Calculated properties

[r2SCAN] rock-salt zirconium carbide (Fm-3m): cell volume per atom = 13 Å^3/atom; vs experimental value: volume = 12.98 Å³/atom (298 K, diffraction)
[r²SCAN+rVV10] ZrSnF6 (P2/c): cell volume per atom = 13 Å^3/atom; vs experimental value: volume = 13.83 Å³/atom (295 K, diffraction)
[r2SCAN] SrV2H6 (P6/mmm): cell volume per atom = 10 Å^3/atom
[r2SCAN] ilmenite-type MnSnO3 (R-3): cell volume per atom = 12 Å^3/atom; vs experimental value: volume = 12.02 Å³/atom (diffraction)
[r2SCAN] HfCoSi (Pnma): cell volume per atom = 14 Å^3/atom
[r2SCAN] CaMn6Sn6 (P6/mmm): cell volume per atom = 20 Å^3/atom
[HSE06] magnesium antimonate (Pbcn): cell volume per atom = 11 Å^3/atom; vs experimental value: MgSb2O6 (P42/mnm): volume = 10.97 Å³/atom (diffraction)
[r²SCAN+rVV10] Ag2HgGeSe2S2 (C2): cell volume per atom = 24 Å^3/atom
[r²SCAN+U] Cu2CoO4 (Fd-3m): cell volume per atom = 10 Å^3/atom
[r2SCAN] orthorhombic zinc silicon nitride: cell volume per atom = 10 Å^3/atom
[HSEsol] Ag2BeSnTe4 (I-4): cell volume per atom = 29 Å^3/atom
[r2SCAN] alpha-quartz silica (P3221): cell volume per atom = 13 Å^3/atom; vs experimental value: volume = 12.58 Å³/atom (298 K, diffraction)
[r²SCAN+rVV10] LiAlGeS4 (I-4): cell volume per atom = 21 Å^3/atom
[HSE06] orthorhombic CaVO3: cell volume per atom = 11 Å^3/atom
[r²SCAN+rVV10] SbSiSe3 (R-3): cell volume per atom = 26 Å^3/atom
[r2SCAN] Zr5N4 (I4/m): cell volume per atom = 13 Å^3/atom
[r2SCAN] V2RuB2 (Cmmm): cell volume per atom = 10 Å^3/atom
[r2SCAN] CeY4S7 (Cm): cell volume per atom = 23 Å^3/atom
[r²SCAN+U] CsCo3O6 (C2/m): cell volume per atom = 14 Å^3/atom
[r²SCAN+rVV10] ZrCoGe (Pnma): cell volume per atom = 15 Å^3/atom
[r2SCAN] MoZn7 (Fm-3m): cell volume per atom = 14 Å^3/atom
[HSE06+D3] AlSbSe3 (Cmc21): cell volume per atom = 26 Å^3/atom
[r2SCAN] FeCo10B3 (Fm-3m): cell volume per atom = 10 Å^3/atom
[r2SCAN] ZrAuIn (F-43m): cell volume per atom = 23 Å^3/atom
[r²SCAN+rVV10] NaCaAs3O9 (P-1): cell volume per atom = 14 Å^3/atom
[r2SCAN] SrCaF4 (Cmc21): cell volume per atom = 16 Å^3/atom
[r2SCAN] Co10OsB3 (Fm-3m): cell volume per atom = 10 Å^3/atom
[r2SCAN] Pu3Cu2Si3 (Cmcm): cell volume per atom = 19 Å^3/atom
[r²SCAN+rVV10] Mg3Al2Se6 (R3): cell volume per atom = 26 Å^3/atom
[r2SCAN] Ruddlesden-Popper Ba2RuO4: cell volume per atom = 15 Å^3/atom
[r2SCAN] Mg2BN2Br (C2/c): cell volume per atom = 15 Å^3/atom
[r2SCAN] V2SiC (P63/mmc): cell volume per atom = 11 Å^3/atom